DFT results

Formula & Space group & Case & expt. & Theory & Remark & Result \\
\hline
In$_4$P$_2$SbAs & P-4m2, No. 115 & 1 + 1 superlattice & - & r²SCAN & doubtful: the gap is so narrow that the bands may be inverted & mean electron mass 0.02 electron masses \\
La2Y2SbBi3 & P4/mmm & 1 + 1 superlattice & - & PET-OMAD-S+D3(BJ) (machine-learned potential) & - & bulk modulus 50 GPa \\
GaAlNAs & P3m1, No. 156 & - & - & PET-OMat-S (machine-learned potential) & - & volume 17 Å³ per atom \\
zirconium(I) chloride & - & nanosheet, two layers, turned 180°, Cl over Cl & - & LDA & doubtful & density of states within about 0.2 eV of the Fermi level 0.251 states/eV per atom \\
Bi1 Ge1 Sb1 Te4 & - & isolated sheet, 180°-twisted bilayer with Te directly above non-interfacial Te & - & HSE06 & doubtful & electron affinity 5.3 eV \\
Zn$_4$P$_2$IBr & P3m1, No. 156 & 2 + 2 superlattice & - & LDA & - & volume 23 Å³ per atom \\
TiGeSi & F222, No. 22 & - & - & PBE & - & density of states within about 0.4 eV of the Fermi level 0.369 states/eV per atom \\
In$_2$MnNi & P4/mmm, No. 123 & - & - & PBE & - & density 8.520 g/cm³; mean distance to the nearest neighbour 2.766 Å; lattice constant a 3.095 Å; lattice constant c 6.983 Å; mean distance from In to its 13 nearest neighbours 2.927 Å \\
MgZnCd$_2$O$_4$ & P-4m2, No. 115 & 1 + 1 superlattice & - & WC & - & energy of formation -1.6 eV per atom \\
As1 Br1 Zn2 & - & isolated sheet, parallel bilayer, Br-on-As stacking & - & PBE+D3(BJ) & - & binding energy of the two layers 0.195 J/m² \\
NaAuO & Cmme, No. 67 & - & - & PBEsol & - & calculated band gap 1.6 eV \\
yttrium orthotantalate & I-4m2, No. 119 & - & - & PBE & doubtful & mean electron mass 0.49 electron masses \\
Ni2In-type MnNiSi & - & - & MnNiSi (Pnma): saturation moment per atom 0.773 μB (300 K, at 20 kOe) & RPBE & - & net moment 0.8 μB per atom \\
WS2 & - & sheet, two layers, turned 180°, S over a hollow & - & LDA & - & calculated band gap 1.5 eV \\
zirconium(IV) telluride & - & nanosheet, two layers, parallel, Te over Zr & - & PBE & - & density of states within about 0.2 eV of the Fermi level 0.318 states/eV per atom \\
Li$_2$FeO$_2$ & P-3m1, No. 164 & - & - & PBEsol & - & net moment 0.8 μB per atom \\
WSSe & - & nanosheet, two layers, parallel, Se over a hollow & - & PBE+D3(BJ) & doubtful & electron affinity 4.6 eV \\
fcc Ir & Fm-3m & - & volume 14.15 Å³/atom (diffraction) & PBEsol & - & volume 14 Å³ per atom \\
Pt$_2$GeSi & Pmc2$_1$, No. 26 & - & - & r²SCAN & doubtful: it includes the strain energy of another functional's geometry & energy of formation -0.6 eV per atom \\
In2Al2SSe3 & P3m1 & - & - & PET-OMat-S+D3(BJ) (machine-learned potential) & - & elastic constant C44 10.04 GPa; highest zone-centre vibration of the computed cell 374.9 cm⁻¹ \\
RbKCl$_2$ & P4/mmm, No. 123 & 1 + 1 superlattice & - & HSE06 & - & calculated band gap 6.1 eV \\
TaVNb$_2$N$_4$ & Pmm2, No. 25 & 2 + 2 superlattice & - & LDA & - & density 9.894 g/cm³; mean distance to the nearest neighbour 2.138 Å; lattice constant a 2.874 Å; lattice constant b 5.580 Å; lattice constant c 9.917 Å; mean distance from Ta to its 6 nearest neighbours 2.159 Å \\
Ni$_4$SiGe$_3$ & Pm, No. 6 & - & - & SCAN & doubtful: it includes the strain energy of another functional's geometry & energy of formation -0.4 eV per atom \\
PbSb$_2$Te$_4$ & - & nanosheet, two layers, turned 180°, Te over Sb & - & rev-vdW-DF2 & doubtful & ionization potential 5.0 eV \\